Calculated properties

Q: What does PBEsol give for Nb$_{2}$TiVS$_{8}$ (Cm, No. 8)?
A: The heat of formation is -0.93 eV per atom.

Task: estimate the RPBE result for Pt$_{3}$Sb$_{2}$Se$_{2}$ (I2$_{1}$3, No. 199).
Answer: DOS within ~0.4 eV of E$_{F}$ 0.301 states/eV per atom

Q: What does PBE give for wurtzite AlN (P6$_{3}$mc, No. 186)?
A: The atomic volume is 10.6 Å3/atom.
Experiment gives AlN (P63mc) a volume of 10.43 Å³/atom (diffraction).

Task: estimate the PBEsol result for TaNb$_{2}$N$_{3}$ (P$\bar{3}$m1, No. 164).
Answer: lattice constant a 3.098 Å, unit cell dimension c 7.580 Å, crystallographic density D$_{x}$ 10.77 g/cm^3 and average nearest-neighbor distance 2.181 Å

Q: What does PET-MAD-S 1.6+D3(BJ) (machine-learned potential) give for WMo$_{3}$S$_{4}$Se$_{4}$ (P3m1, No. 156) (uniaxial strain ε = -1.5% along [11$\bar{2}$0])?
A: The atomic volume is 19.0 Å3/atom.

Q: What does PBE+D3(BJ) give for P4S3Se3 (Cm) (+1.2% biaxial strain in the (001) plane)?
A: The atomic volume is 20.2 Å3/atom.

Q: What does PBE give for LuIn$_{3}$ (Pm$\bar{3}$m, No. 221)?
A: The bulk modulus is 53 GPa.

Task: estimate the PBE result for CsInSeTe (Fmmm, No. 69).
Answer: crystallographic density D$_{x}$ 4.868 g/cm^3, average nearest-neighbor distance 2.980 Å, lattice constant a 7.457 Å, unit-cell parameter b 12.47 Å, unit cell dimension c 13.33 Å and average distance from the In site to its 4 nearest neighbors 2.764 Å

Task: estimate the MACE-MPA-0 (machine-learned potential) result for Hf$_{2}$ZrC$_{3}$ (P2$_{1}$/m, No. 11).
Answer: atomic volume 12.8 Å3/atom

Q: What does PBEsol give for Ag$_{3}$AuCu$_{2}$Sn$_{2}$ (Amm2, No. 38) (under biaxial strain of -2.25% in the (001) plane)?
A: The calculated E$_{gap}$ is 0.00 eV.

Q: What does r2SCAN+rVV10 give for Al$_{3}$B$_{5}$N$_{8}$ (Amm2, No. 38) (pressurized to 6 GPa)?
A: The directionally averaged hole effective mass (harmonic mean) is 1.025 m₀.

Q: What does LDA give for HfSnSe4 (P2/m) (at 4 GPa)?
A: The atomic volume is 22.7 Å3/atom.